DFT results

With an independent-particle absorption spectrum (r²SCAN+U, shifted to HSE06's gap), we obtain for ZnMn4O5 in I-4 (gap: HSE06, wavelength: 589, thickness: 500) a theoretical height of the onset of absorption above the band gap of 0.13 eV, a spread of the onset of absorption between polarisations of 0.42 eV, an absorption coefficient at 589 nm of 1.49 per μm, a limiting solar efficiency of a film 500 nm thick of 21.0 %, a refractive index at 589 nm of 2.16 and a birefringence at 589 nm of 0.041. Calculations on CoI$_3$Rb in Pm$\bar{3}$m, no. 221 with r²SCAN+rVV10 yield a volume of 34.8 Å³ per atom. Calculations on BiO$_3$Sb in R3m, no. 160 with GGA-PBE yield a density of 6.64 g/cm³, an energy above competing phases of 27 meV/atom and a cohesive energy of 4.13 eV/atom. With r²SCAN, we obtain for Li$_2$MoO$_5$Si in P4/nmm, no. 129 (NM calculation) a volume of 10.4 Å³ per atom. Calculations on KCl3 in Pccm with r²SCAN yield a density of 1.93 g/cm³, an energy above competing phases of 31 meV/atom and a cohesive energy of 2.36 eV/atom. With GGA-PBE, we obtain for BGeLiO$_4$ in I$\bar{4}$, no. 82 a volume of 10.3 Å³ per atom. Measurements on BGeLiO4 (I-4) find a volume of 9.99 Å³/atom (diffraction). With GGA-PBE, we obtain for double perovskite CrO$_6$RuSr$_2$ in Fm$\bar{3}$m, no. 225 a density of 5.93 g/cm³, a cohesive energy of 5.39 eV/atom and a states at Fermi level of 0.13 per eV per atom. Calculations on F$_6$KMoNi in F$\bar{4}$3m, no. 216 with r²SCAN+U yield a formation energy of -2.70 eV per atom. With HSE, we obtain for BaF$_4$Pd in P4$_2$/mmc, no. 131 a theoretical band gap of 2.85 eV. Calculations on Al(OH)3 in Cm with r²SCAN+rVV10 yield a formation energy of -1.90 eV per atom. Experimentally, Al(OH)3 (gibbsite) has a formation enthalpy of -1293.2 kJ/mol (298 K, average of literature values, HF solution calorimetry). With r²SCAN, we obtain for RhCd in Pm-3m a volume of 16.3 Å³ per atom. With r²SCAN, we obtain for potassium hexafluorotantalate (KTaF$_6$) in P4$_2$/mcm, no. 132 a formation energy of -3.51 eV per atom. With r²SCAN+rVV10, we obtain for KMnO2 in Pmmn a largest atomic moment of 3.20 μB, a magnetisation of 0.00 T and a lead of parallel spins over the best other order of -85 meV per magnetic atom. Calculations on Ba$_3$PtS$_5$ in P6$_3$/mcm, no. 193 with r²SCAN+rVV10 yield a magnetic moment of 0.00 μB per atom. Calculations on Os2TiGa in Fm-3m (compare: mixture) with LDA yield a volume in LDA of 13.71 Å³ per atom and a formation energy in LDA of -0.376 eV per atom. With r²SCAN, we obtain for NiAs-type magnesium sulfide a shear modulus of 26 GPa and a Young's modulus of 70 GPa. Calculations on potassium chromate (K$_2$CrO$_4$) in C2/m, no. 12 with r²SCAN yield a volume of 16.6 Å³ per atom. When K2CrO4 (Pnma) is measured, the volume is 16.84 Å³/atom (diffraction). With an independent-particle absorption spectrum (r²SCAN, shifted to HSE06's gap), we obtain for Li$_2$MgO$_8$P$_2$Sr in P$\bar{3}$, no. 147 (gap: HSE06, wavelength: 589, thickness: 500) a theoretical height of the onset of absorption above the band gap of 0.71 eV, a refractive index at 589 nm of 1.65 and a birefringence at 589 nm of 0.000. With r²SCAN, we obtain for BaHg$_2$InTe$_4$ in P222, no. 16 a density of 6.82 g/cm³, an energy above competing phases of 14 meV/atom and a cohesive energy of 2.56 eV/atom. With r²SCAN, we obtain for AlMg$_2$O$_6$Sb in R3, no. 146 a bulk modulus of 173 GPa. With HSE, we obtain for FISn in Pnma, no. 62 a theoretical least direct gap of 2.57 eV. Calculations on LaS$_6$TlZr in Pmmm, no. 47 with r²SCAN+rVV10 yield a volume of 24.2 Å³ per atom. Calculations on BaCrSiO4 in Pmn21 with r²SCAN+U (remark: the magnetic order is undecided) yield a magnetic moment of 0.57 μB per atom. Calculations on B$_2$NiTi$_2$ in Immm, no. 71 with r²SCAN yield a shear modulus of 161.2 GPa and a Young's modulus of 390 GPa. With r²SCAN, we obtain for NaLuS2 in R-3m (gap: HSE06, wavelength: 589, thickness: 500) a theoretical Kane energy of the transition across the least direct gap of 3.01 eV. With r²SCAN+U, we obtain for Ba$_2$NiO$_6$Y in Fm$\bar{3}$m, no. 225 a largest atomic moment of 0.17 μB, a magnetisation of 0.08 T, a size of the spin polarisation at Fermi level of 100 % and a lead of parallel spins over the best other order of 52 meV per magnetic atom. Calculations on Na2In3 in P4132 with r²SCAN yield a magnetic moment of 0.00 μB per atom. With HSEsol, we obtain for CsCuMoSe$_4$ in I$\bar{4}$, no. 82 a magnetic moment of 0.00 μB per atom. With r²SCAN+U, we obtain for Ba$_4$Co$_4$O$_{11}$ in R$\bar{3}$m, no. 166 a formation energy of -1.94 eV per atom. Calculations on olivine lithium magnesium phosphate with G0W0 from r²SCAN yield a least direct gap by G0W0 from r2SCAN of 9.41 eV and an excess of the least direct gap over the band gap by G0W0 from r2SCAN of 0.00 eV. Calculations on AgO$_5$Pt$_2$ in C2/c, no. 15 (double counting: following, kelvin: 600) with PBEsol+DMFT at 600 K, paramagnetic yield a paramagnet's gap by DMFT of 0.0 eV, a mass enhancement by DMFT of 1.0, an electronic heat capacity coefficient γ by DMFT, per formula unit of 9.7 mJ/(mol K²), a paramagnet's largest lasting local moment along one axis by DMFT of 0.0 μB and a largest instantaneous local moment along one axis by DMFT of 0.37 μB. Calculations on I$_8$Na$_6$V in Fm$\bar{3}$m, no. 225 with r²SCAN+rVV10 (remark: the magnetic order is undecided) yield a largest atomic moment of 2.71 μB, a magnetisation of 0.00 T and a lead of parallel spins over the best other order of 0.0 meV per magnetic atom.